Computed values

PBEsol predicts that a neutral interstitial O atom in monoclinic GeSi5W3 [Cm] (27-atom simulation cell, with respect to the elemental phases) (remark: doubtful: it includes the strain energy of another functional's geometry) has a defect formation enthalpy ΔH_f of 0.7 eV. PBE gives the (001) perovskite strontium stannate surface [Pnma] (11.6 Å thick) a surface energy of 1.1 J/m². PBE predicts that a (110) film of AgMgTiTl (thickness of about 10 Å, with substitution of the outermost Tl by Pb) has a total magnetic moment per atom of 0.1 Bohr magnetons per atom. HSE06@PBE predicts that the (10-10) rhombohedral MgO2Zn surface [R-3m] (5.3 Å thick) has an EA of 3.6 eV. PBEsol gives the (010) surface of Ta2O5 [Pmmn] (19.5 Å film) a VBM depth below vacuum of 5.6 eV. r2SCAN+rVV10 predicts that a sheet of ZrTiP2Cl2 [Pm] (3 layers) (remark: doubtful) has a VBM depth below vacuum of 6.7 eV. PET-OMat-S+D3(BJ) (machine-learned potential) gives rhombohedral GaInS2 [R3m] a formation enthalpy of -0.6 eV per atom. r²SCAN predicts that the (110) Heusler FeRu2Si surface (8.3 Å thick) has a theoretical VBM–CBM gap of 0.0 eV. PET-MAD-S 1.6 (machine-learned potential) gives theta-aluminum oxide a cell volume per atom of 9 Å³/atom. As measured, it has a volume of 9.37 Å³/atom (diffraction). PBE gives Ag5CuSn2 [Pmm2] a DOS near E_F (about ±0.4 eV) of 0.275 states/eV per atom. r²SCAN gives the (11-20) surface of TlBiSeTe [R3m] (8.7 Å film) an EA of 3.6 eV. PBEsol predicts that monoclinic Ge2Sn [C2/m] has a lattice parameter a of 13.95 Å, a length of lattice vector b of 4.217 Å, a length of lattice vector c of 5.983 Å, a mass density of 5.504 g/cm³, a mean distance to the closest neighbouring atom of 2.519 Å and a ∠(a, c) of the conventional cell of 115.1 degrees. PBE+rVV10L gives the (110) zinc-blende boron arsenide surface (20.4 Å thick) a theoretical lowest direct bandgap of 1.487 eV. Measurements on bulk BAs (F-43m) find a smallest direct gap of 4.12 eV (298 K, ellipsometry). PBEsol predicts that the (010) orthorhombic AgBiIn surface [Imm2] (4.2 Å thick) has a mean distance to the closest neighbouring atom of 2.938 Å, a slab thickness between the outermost nuclei of 3.516 Å and a closest atom–atom distance of 2.927 Å. PBEsol predicts that the (001) surface of AuCuFe2Bi2 [P-4m2] (7.6 Å film) has a total magnetic moment per atom of 0.9 Bohr magnetons per atom. PBEsol predicts that Al at the Sn position (next to 6 Se) in a sheet of SSe3Sn2 (substitution level 1/12) has a WF of 6.3 eV. LDA predicts that a neutral La-site vacancy in trigonal lanthanum yttrium oxide (LaYO3) [P3m1] (30 atoms per supercell) has an average outward displacement of the defect's nearest neighbors of 0.273 Å and a maximum displacement of a host atom from its unrelaxed position of 0.615 Å. PBEsol predicts that the (110) tetragonal CoFe2Mn surface [P4/mmm] (7.8 Å thick) has a total magnetic moment per atom of 2.1 Bohr magnetons per atom. r2SCAN+rVV10 predicts that a sheet of tetragonal BiI2LaO2 [P4mm] (2L) (remark: doubtful) has an EA of 5.3 eV. PBEsol gives δ-hafnium mononitride a DOS near E_F (about ±0.2 eV) of 0.312 states/eV per atom and an average Fermi velocity of 10.72 10⁵ m/s. PBEsol gives a neutral Al vacancy in Cu2Sb-type MnAlGe [P4/nmm] (24-atom cell) a DOS near E_F (about ±0.4 eV) of 0.460 states/eV per atom, a spin polarization P close to the Fermi level of -18.24 %, a total spin moment per cell of 14.7 μB and a maximum site-projected spin moment of 1.861 μB. LDA predicts that hexagonal NbSe8Ta3 [P-6m2] has a DOS near E_F (about ±0.4 eV) of 0.553 states/eV per atom. r2SCAN+rVV10 predicts that orthorhombic gold(I) sulfate (Au2SO4) [Fddd] (remark: doubtful: it includes the strain energy of another functional's geometry) has a formation enthalpy of -0.7 eV per atom. HSE06 predicts that the (001) rock-salt thallium(I) iodide surface (14.2 Å thick) has an EA of 2.6 eV. Experiment gives TlI (Cmcm) an electron affinity of 3 eV.